Calculated properties

When HfZnIn in #194 is calculated with DFT (r2SCAN), the resistivity from phonons at 300 K (in the basal plane) is 47.79 μΩ cm, the resistivity from phonons at 300 K (along c) is 14.36 μΩ cm, the electron-phonon coupling constant λ is 0.310 and the electrons' mean free path at 300 K is 8.456 nm.

We ran DFT (PBEsol) on ZrNb5N6 in #155 and found that its resistivity from phonons at 300 K (in the basal plane) is 21.58 μΩ cm, its resistivity from phonons at 300 K (along c) is 30.24 μΩ cm, its electron-phonon coupling constant λ is 0.187 and its electrons' mean free path at 300 K is 9.412 nm.

We ran DFT (PBEsol) on ZrHf2W in P4/mmm (remark: doubtful) and found that its resistivity from phonons at 300 K (in the basal plane) is 44.51 μΩ cm, its resistivity from phonons at 300 K (along c) is 92.28 μΩ cm, its electron-phonon coupling constant λ is 1.781 and its electrons' mean free path at 300 K is 1.379 nm.

We ran DFT (PBEsol) on Nb4CN in #119 (remark: doubtful) and found that its resistivity from phonons at 300 K (in the basal plane) is 77.57 μΩ cm, its resistivity from phonons at 300 K (along c) is 198.7 μΩ cm, its electron-phonon coupling constant λ is 0.991 and its electrons' mean free path at 300 K is 1.345 nm.

We ran DFT (r2SCAN) on Zr2InC in #166 and found that its resistivity from phonons at 300 K (in the basal plane) is 11.76 μΩ cm, its resistivity from phonons at 300 K (along c) is 47.25 μΩ cm, its electron-phonon coupling constant λ is 0.216 and its electrons' mean free path at 300 K is 13.12 nm.

When AlB2-type ScB2 in #191 is calculated with DFT (r2SCAN), the resistivity from phonons at 300 K (in the basal plane) is 8.388 μΩ cm, the resistivity from phonons at 300 K (along c) is 9.262 μΩ cm, the electron-phonon coupling constant λ is 0.317 and the electrons' mean free path at 300 K is 13.54 nm. Experiment gives it a resistivity of 15 μΩ cm (295 K) and a resistivity of 55 μΩ cm (293 K, approximate, read from a figure).

We ran DFT (r2SCAN) on LiAu2ZnAl in #156 and found that its resistivity from phonons at 300 K (in the basal plane) is 11.97 μΩ cm, its resistivity from phonons at 300 K (along c) is 9.047 μΩ cm, its electron-phonon coupling constant λ is 0.517 and its electrons' mean free path at 300 K is 10.44 nm.

When BaZn4GeSi2 in #123 is calculated with DFT (r2SCAN), the resistivity from phonons at 300 K (in the basal plane) is 36.31 μΩ cm, the resistivity from phonons at 300 K (along c) is 41.07 μΩ cm, the electron-phonon coupling constant λ is 0.401 and the electrons' mean free path at 300 K is 8.118 nm.

When BaSrCa2Pt in #123 is calculated with DFT (r2SCAN), the resistivity from phonons at 300 K (in the basal plane) is 34.51 μΩ cm, the resistivity from phonons at 300 K (along c) is 43.61 μΩ cm, the electron-phonon coupling constant λ is 0.205 and the electrons' mean free path at 300 K is 8.579 nm.

When Zr2NbVN4 in P3m1 is calculated with DFT (r2SCAN), the resistivity from phonons at 300 K (in the basal plane) is 95.87 μΩ cm, the resistivity from phonons at 300 K (along c) is 75.97 μΩ cm, the electron-phonon coupling constant λ is 0.806 and the electrons' mean free path at 300 K is 2.749 nm.

When SrPtAs in #194 is calculated with DFT (PBEsol) (remark: doubtful), the resistivity from phonons at 300 K (in the basal plane) is 36.90 μΩ cm, the resistivity from phonons at 300 K (along c) is 389.1 μΩ cm, the electron-phonon coupling constant λ is 0.860 and the electrons' mean free path at 300 K is 2.850 nm.

When Ta6CN5 in #155 is calculated with DFT (r2SCAN), the resistivity from phonons at 300 K (in the basal plane) is 21.76 μΩ cm, the resistivity from phonons at 300 K (along c) is 69.38 μΩ cm, the electron-phonon coupling constant λ is 0.281 and the electrons' mean free path at 300 K is 6.225 nm.